Task: estimate the PBE+U result for Mn₃NiSn₂O₈ in Imma, no. 74.
Answer: largest spin moment on one atom 4.600 μB

Task: estimate the HSE06@PBE result for a freestanding sheet of ZrSSe.
Answer: ionization energy 6.3 eV

Q: What does LDA give for BN in P6̄m2, no. 187?
A: The volume is 8 Å³/atom.
Experimentally, BN (F-43m) has a volume of 5.91 Å³/atom (diffraction).

Q: What does PBEsol give for ScInN₂ in R3̄m, no. 166?
A: The elastic constant C33 is 358.9 GPa, the elastic constant C44 is 86.02 GPa and the hole mass (harmonic mean over directions) is 0.401 m_e.

Q: What does rigid-ion Morse (force field) give for Mg3ZnO4 in C2/m (-3.6% biaxial strain in the (001) plane, other dimensions held)?
A: The energy relative to the unstrained cell is 36.08 meV/atom and the mean in-plane stress, positive in tension is -18.90 GPa.

Task: estimate the LDA result for MgCdSn₂O₆ in R3, no. 146.
Answer: formation energy -2.1 eV/atom

Task: estimate the GLLB-SC result for Ga2AlN3 in Cmc21 (-1.6% biaxial strain in the (001) plane).
Answer: hole mass (harmonic mean over directions) 0.649 m_e

Q: What does LDA give for Sn₃GeO₄ in Cm, no. 8 (-1% [001] uniaxial strain)?
A: The computed smallest direct gap is 1.472 eV.

Task: estimate the PBE result for AlB2-type HfB2 in P6/mmm.
Answer: density of states within about 0.2 eV of the Fermi level 0.102 states/eV per atom, Drude plasma energy (mean over directions) 4.691 eV, Drude plasma energy (in the basal plane) 4.773 eV, Drude plasma energy (along c) 4.524 eV, resistivity times mean free path, ρλ (mean over directions) 21.86 10⁻¹⁶ Ω m² and resistivity times mean free path, ρλ (in the basal plane) 21.16 10⁻¹⁶ Ω m²

Task: estimate the MACE-MPA-0 (machine-learned potential) result for WSiC₂ in I4̄2d, no. 122 (+2% biaxial strain parallel to (001), zero out-of-plane strain).
Answer: energy relative to the unstrained cell 13.25 meV/atom and mean in-plane stress, positive in tension 8.676 GPa

Task: estimate the SevenNet-l3i5 (machine-learned potential) result for Mg₈S₇Se in P3m1, no. 156 (-1% [11̄00] uniaxial strain).
Answer: volume 24 Å³/atom

Q: What does HSE06@PBE give for Mg₄CdZnO₆ in P3̄m1, no. 164 (+2% [112̄0] uniaxial strain)?
A: The computed smallest direct gap is 3.886 eV.

Task: estimate the PBEsol result for Ga₅AlP₃As₃ in Cm, no. 8 ([100] axis strained by +2%, remaining dimensions unchanged).
Answer: computed smallest direct gap 0.900 eV

Task: estimate the MACE-MPA-0 (machine-learned potential) result for ScRh5 in P6/mmm.
Answer: elastic constant C44 54.81 GPa, Poisson's ratio (Hill average) 0.336, longitudinal speed of sound in a polycrystal 5.220 km/s, transverse speed of sound in a polycrystal 2.594 km/s and elastic Debye temperature 339.4 K

Q: What does PBEsol give for Al₃Ge₂ in P4/mbm, no. 127?
A: The formation energy is 0.1 eV/atom.

Task: estimate the LDA result for a freestanding sheet of TiSn₂S₆ (under an in-plane biaxial strain of +1.5%).
Answer: ionization energy 6.6 eV